Calculated properties

At the PET-OMat-S (machine-learned potential) level, RuCoNi2Si8 (P4mm) (-3% (100) biaxial strain) shows a volume of 13.3 A^3/atom.
According to LDA+U+SOC, ZnTe (P6222) has a volume of 24.5 A^3/atom. Experimentally, ZnTe (F-43m) has a volume of 28.22 Å³/atom (diffraction).
According to PBE, rutile vanadium(IV) oxide has a volume of 9.9 A^3/atom. Experiment gives it a volume of 9.77 Å³/atom (diffraction).
According to PW91, aluminium nitride (F-43m) (+1.6% axial strain in the [111] direction) has a volume of 10.8 A^3/atom. Measurements on unstrained AlN (P63mc) find a volume of 10.43 Å³/atom (diffraction).
At the PBE level, ErV4GeSi (Pnnm) shows a volume of 16.4 A^3/atom.
According to Stillinger-Weber (force field), ordered Cd0.25Zn0.75Te (Pm) has a volume of 29.7 A^3/atom.
At the SevenNet-0 (machine-learned potential) level, HfNb5N6 (C2/m) (+1.5% uniaxial strain along [100]) shows a volume of 11.1 A^3/atom.
According to PBEsol, Zr3Si3N8 (R3) has a volume of 11.7 A^3/atom.
At the LDA level, TiVO4 (P2_1/c) (+1% (001) biaxial strain) shows a volume of 9.9 A^3/atom.
According to PBE+U, CsCaMnF6 (Imma) has a volume of 18.7 A^3/atom.
At the PBEsol level, AgCuTl2S4 (I-4) shows a volume of 23.3 A^3/atom.
According to r2SCAN, Mg14AgSb (P-6m2) (-2% axial strain in the [0001] direction) has a volume of 21.5 A^3/atom.
According to PBE, Ge6SnSe7 (I4/mmm) has a volume of 23.8 A^3/atom.
According to PET-MAD-S 1.6+D3(BJ) (machine-learned potential), β-gallium monosulfide (+3% (0001) biaxial strain) has a volume of 22.3 A^3/atom. Experiment gives unstrained GaS (P63/mmc) a volume of 21.57 Å³/atom (diffraction).
At the optB88-vdW level, CaZnBiF (P4/nmm) shows a volume of 21.0 A^3/atom.
According to PBE, Li16Nb2N8O (R-3) (-0.8% biaxial strain in the (0001) plane) has a volume of 9.6 A^3/atom.
According to PET-OMat-S (machine-learned potential), orthorhombic sodium borofluoride has a volume of 12.6 A^3/atom. Experiment gives NaBF4 (Cmcm) a volume of 12.11 Å³/atom (diffraction).
According to PET-OMat-S (machine-learned potential), ordered Sc0.5Al0.5N (P4/mmm) (+2% (110) biaxial strain) has a volume of 10.5 A^3/atom.
According to PBE+U, SrInCrF6 (P-31c) has a volume of 17.2 A^3/atom.
According to r2SCAN, Ca3Cu2O4Cl2 (I4/mmm) (-2.4% uniaxial strain along [001]) has a volume of 14.1 A^3/atom.
At the rev-vdW-DF2 level, ordered W0.25Mo0.75Se2 (Imm2) shows a volume of 20.5 A^3/atom.
According to PET-MAD-S 1.6 (machine-learned potential), ordered NbTi3Si3.5Ge0.5 (Pmmm) has a volume of 15.0 A^3/atom.
According to PBEsol, HfMoN2 (C2/m) has a volume of 10.5 A^3/atom.
At the PBEsol+D3 level, In3GaSe3S (P3m1) (at 2 GPa) shows a volume of 25.4 A^3/atom.
At the PBE level, NaPt3Al (P6/mmm) shows a volume of 17.5 A^3/atom.
At the PBE+D3(BJ) level, GaSbTe3 (Cm) (at 1 GPa) shows a volume of 28.0 A^3/atom.
At the PBEsol level, La6ZnGeC2 (P4/mmm) shows a volume of 26.4 A^3/atom.
According to PBEsol, NaCl-type cadmium(II) telluride has a volume of 27.1 A^3/atom. As measured, CdTe (F-43m) has a volume of 34.01 Å³/atom (diffraction).
According to LDA, ordered GaSb0.75P0.25 (P-43m) has a volume of 25.4 A^3/atom.
At the MEAM (force field) level, MnFe2Ni3 (P2/m) (+1% (001) biaxial strain) shows a volume of 11.7 A^3/atom.
According to PBEsol, Co2NiGaN (P4/mmm) has a volume of 10.2 A^3/atom.
At the PET-OMat-S (machine-learned potential) level, GaAlP2 (P3m1) shows a volume of 20.9 A^3/atom.